Calculated properties

[GFN1-xTB (tight binding)] ordered Sn0.5Si2.5N4 [Pm, monoclinic] (remark: without LO-TO splitting): highest Γ-point phonon frequency = 931 cm⁻¹
[vdW-DF2] SrSc2S3O [Cmc21, orthorhombic], +2.25% (001) biaxial strain, out-of-plane dimension fixed: E(ε) − E(0) = 7.564 meV per atom, direction-averaged in-plane stress σ_ip (positive for tension) = 2.429 GPa
[HSE] ordered Mg0.25Hg0.75S [R3m, rhombohedral], biaxially strained by +1.6% in the (0001) plane: calculated lowest direct band-gap energy E_dir = 0.907 eV, E(ε) − E(0) = 4.130 meV per atom, direction-averaged in-plane stress σ_ip (positive for tension) = 1.642 GPa
[r2SCAN+D3(BJ)+SOC] PdAu4Ag3 [I4/mmm], +1.2% biaxial strain in the (001) plane: volume = 16.7 Å³/atom
[r²SCAN] VCoGe [Pnma, orthorhombic], biaxially strained by -2.4% in the (001) plane (remark: doubtful): E(ε) − E(0) = 15.94 meV per atom
[r²SCAN] MnP-type palladium monosilicide [Pnma, orthorhombic], under an applied pressure of 3 GPa: cell parameter a = 5.544 angstrom, unit-cell parameter b = 3.438 angstrom, c-axis lattice parameter = 6.101 angstrom, density ρ = 7.682 g/cm3, avg. NN distance r_NN = 2.429 angstrom, minimum first-shell distance around Pd = 2.429 angstrom; vs measured: PdSi (MnP type, Pnma) at ambient pressure: density 7.693 g/cm³ (X-ray density); PdSi (Pnma): a = 5.599, b = 3.381, c = 6.133 Å (diffraction, on the paper's own axes)
[r2SCAN+rVV10] C10H8N2S2 [P21/c]: CBM effective mass = 1.58 mₑ
[GFN1-xTB (tight binding)] B3P2As [Pmm2, orthorhombic]: calculated lowest direct band-gap energy E_dir = 1.805 eV
[rev-vdW-DF2] molybdenum trisulphide (MoS3) [Pnma, orthorhombic], biaxially strained by +2.4% in the (001) plane: CBM effective mass = 1.21 mₑ
[GGA-PBEsol] NbWCoCu [Pmm2, orthorhombic]: ΔH_f = 0.10 eV/atom
[r²SCAN] InGa6P7 [I-4m2, tetragonal], biaxially strained by +1% in the (110) plane: calculated lowest direct band-gap energy E_dir = 1.741 eV
[r²SCAN] ordered Mg0.5Cd0.5B2 [Fmmm, orthorhombic]: density ρ = 4.828 g/cm3, avg. NN distance r_NN = 2.029 angstrom, cell parameter a = 7.378 angstrom, unit-cell parameter b = 10.79 angstrom, c-axis lattice parameter = 12.45 angstrom